{"compound": "Ti2Co3NiAl10", "space_group": "Amm2", "system": "-0.8% uniaxial strain along [010]", "method": "DFT-r2SCAN", "cell volume per atom [Å³ per atom]": 13.5}
{"compound": "Ru5Rh", "space_group": "C2/m", "system": "+1.2% biaxial strain in the (001) plane", "method": "SevenNet-0 (machine-learned potential)", "cell volume per atom [Å³ per atom]": 14.1}
{"compound": "Cr2BiTe6", "space_group": "P-31m", "method": "r2SCAN+rVV10", "cell volume per atom [Å³ per atom]": 28.5}
{"compound": "Y2Ir6B", "space_group": "Fm-3m", "method": "PET-MAD-S 1.6 (machine-learned potential)", "cell volume per atom [Å³ per atom]": 15.5}
{"compound": "SrGeBr6", "space_group": "Fm-3m", "method": "SevenNet-0 (machine-learned potential)", "cell volume per atom [Å³ per atom]": 44.5}
{"compound": "Ni2SbAsO8", "space_group": "Imm2", "method": "DFT-r2SCAN", "cell volume per atom [Å³ per atom]": 9.8}
{"compound": "NbAgCu4", "space_group": "F-43m", "method": "BLYP", "cell volume per atom [Å³ per atom]": 14.6}
{"compound": "BaSr2Ti3O9", "space_group": "P4/mmm", "system": "-0.5% biaxial strain in the (100) plane", "method": "DFT-PBEsol", "cell volume per atom [Å³ per atom]": 12.0}
{"compound": "Al5P2AsSb2", "space_group": "R3m", "system": "R3m order with 29% unlike pairs", "method": "DFT-PBEsol", "cell volume per atom [Å³ per atom]": 24.3}
{"compound": "Li3Zn", "space_group": "Fm-3m", "method": "DFT-PBEsol", "cell volume per atom [Å³ per atom]": 15.9}
{"compound": "C18H12F4", "space_group": "P-1", "method": "rVV10", "remark": "doubtful: the cell isn't fully relaxed", "cell volume per atom [Å³ per atom]": 9.9, "measured": "volume = 10.41 Å³/atom (183 K, diffraction)"}
{"compound": "ZrClI3", "space_group": "P63mc", "method": "PET-OMAD-S+D3(BJ) (machine-learned potential)", "cell volume per atom [Å³ per atom]": 38.4}
{"compound": "Ag2MgSiO4", "space_group": "I-4", "system": "at 2 GPa", "method": "WC", "cell volume per atom [Å³ per atom]": 12.7}
{"compound": "WMo2IrO8", "space_group": "P2/m", "method": "DFT-PBEsol", "cell volume per atom [Å³ per atom]": 10.8}
{"compound": "Zr2Al3", "space_group": "Fdd2", "method": "PET-MAD-S 1.6 (machine-learned potential)", "cell volume per atom [Å³ per atom]": 18.6}
{"compound": "CdGeO3", "space_group": "R-3c", "system": "at 5 GPa", "method": "rSCAN", "cell volume per atom [Å³ per atom]": 10.2, "measured": "CdGeO3 (C2/c) at ambient pressure: volume = 13.41 Å³/atom (diffraction)"}
{"compound": "PtPd2Zn6", "space_group": "C2/m", "method": "SevenNet-l3i5 (machine-learned potential)", "cell volume per atom [Å³ per atom]": 14.6}
{"compound": "ScAgIn2", "space_group": "Fm-3m", "method": "WC", "cell volume per atom [Å³ per atom]": 20.6}
{"compound": "Nb2MoAs6", "space_group": "C222", "method": "DFT-r2SCAN", "cell volume per atom [Å³ per atom]": 17.3}
{"compound": "SmTeF", "space_group": "P4/nmm", "method": "DFT-PBEsol", "cell volume per atom [Å³ per atom]": 21.3}
{"compound": "YGa", "space_group": "Cmcm", "system": "+1% uniaxial strain along [100]", "method": "DFT-PBEsol", "cell volume per atom [Å³ per atom]": 23.2, "measured": "unstrained YGa (Cmcm): volume = 23.79 Å³/atom (diffraction)"}
{"compound": "CrTi2HfN4", "space_group": "Cmmm", "system": "+0.5% uniaxial strain along [010]", "method": "DFT-PBEsol", "cell volume per atom [Å³ per atom]": 9.6}
{"compound": "La2NAs", "space_group": "P4/nmm", "method": "DFT-PBEsol", "cell volume per atom [Å³ per atom]": 24.0}
{"compound": "CN", "space_group": "Pnnm", "system": "at 8 GPa", "method": "DFT-HSE06", "cell volume per atom [Å³ per atom]": 5.9}
{"compound": "Fe3Pt2Pd", "space_group": "Imma", "system": "no spin", "method": "DFT-r2SCAN", "cell volume per atom [Å³ per atom]": 12.7}
{"compound": "Hf2WS2Se4", "space_group": "P3m1", "method": "r2SCAN+D3(BJ)", "cell volume per atom [Å³ per atom]": 23.0}
{"compound": "Nb2MoSiGe5", "space_group": "C2", "method": "DFT-r2SCAN", "cell volume per atom [Å³ per atom]": 15.5}
{"compound": "BaAl2SnO6", "space_group": "P4/mmm", "method": "MS-PBEl", "cell volume per atom [Å³ per atom]": 10.9}
{"compound": "Ca4Cu8GaGeAs6", "space_group": "I-42m", "method": "DFT-r2SCAN", "cell volume per atom [Å³ per atom]": 17.4}
{"compound": "GeSi2", "space_group": "P-3m1", "method": "DFT-PBEsol", "cell volume per atom [Å³ per atom]": 20.9}
{"compound": "Cs2Cu2Cd2Se3S", "space_group": "Cm", "system": "+1.5% uniaxial strain along [100]", "method": "DFT-HSE06", "cell volume per atom [Å³ per atom]": 30.4}
{"compound": "GeSi3C3Sn", "space_group": "P3m1", "method": "DFT-PBEsol", "cell volume per atom [Å³ per atom]": 13.9}